crystal  symmetry  case  expt.  theory  remark  theoretical smallest direct gap [eV]
ScAl3C3  P63/mmc  -  -  HSE06  -  2.350
Pb₂SeSnTe₂  Imm2  -0.8% isotropic strain within the (010) plane  -  WC  -  0.170
HgZnSeTe  R3m  -2% biaxial strain in the (10-10) plane  -  HSE06  -  0.558
ordered AlP₀.₇₅As₀.₂₅  Cm  -1.2% strain applied along the [010] axis  -  HSE06@PBE  -  2.358
ClH₂Na₂P  Amm2  -  -  PBE+D3(BJ)  doubtful: the gap is so narrow that the bands may be crossed or inverted  0.158
InGaMgO4  R3m  -  -  HSEsol  -  3.502
Ge₂HfO₁₆SiSn₄  Fmmm  applied [001]–[010] shear of +2.4%  -  LAK  -  2.499
ordered Sn₀.₅Ge₀.₅S₂  -  nanosheet  -  HSE06+D3(BJ)  -  2.001
Rb2HCl  P4/mbm  -  -  HSE06@PBE  -  4.441
2H-SSeW  -  -  SSeW (alloy, P63/mmc): optical gap 1.77 eV (1 layer, micro-photoluminescence peak)  HSE06  -  2.303
Sb4O3S3  C2  -  -  PBE+D3(BJ)  -  1.838
cristobalite-type BPO4  I-4  -  -  PBEsol  -  7.489
BN  Fmm2  +1.5% biaxial strain in the (010) plane  BN (hexagonal (layered), P63/mmc): smallest direct gap 6.42 eV (film, 300 K, photocurrent excitation spectroscopy)  GW (G0W0@PBE)  -  6.058
W2TeO9  P4/mmm  -  -  rev-vdW-DF2  -  1.367
ordered Mg₀.₈₇₅Zn₀.₁₂₅O  P2/m  at 3 GPa  -  PBE0@PBE  -  6.368
tin nitride  I-43d  -  Sn3N4 (Fd-3m): band gap 1.6 eV (powder, soft X-ray absorption and emission spectroscopy)  HSE06@PBE  -  1.042
Li₂NbO₆Ta  R-3  +2% strain applied along the [1-100] axis  -  WC  -  2.938
Au₂P₃  C2/m  +4.5% strain applied along the [001] axis  -  HSE06  doubtful: the gap is so narrow that the bands may be crossed or inverted  0.577
silica  P6₂22  -  SiO2 (P42/mnm): optical gap 8.75 eV (single crystal, 290 K, optical absorption threshold)  PW91  -  5.981
TiSiO4  Cmmm  +1.5% biaxial strain in the (001) plane, other dimensions held  -  HSEsol  -  2.587
Mg3F2Br4  I4/mmm  +1.2% biaxial strain in the (001) plane  -  HSE06@PBE  -  4.474
ordered Sn₀.₂₅Si₀.₇₅C  P-43m  -1% strain applied along the [111] axis  -  GW (G0W0@PBE)  -  2.425
ordered W₀.₂₅Mo₀.₇₅S₂  P-6m2  +0.5% isotropic strain within the (0001) plane  -  PBE+D3(BJ)  -  1.518
ruthenium tetroxide  C2/c  at 8 GPa  -  rev-vdW-DF2  -  2.092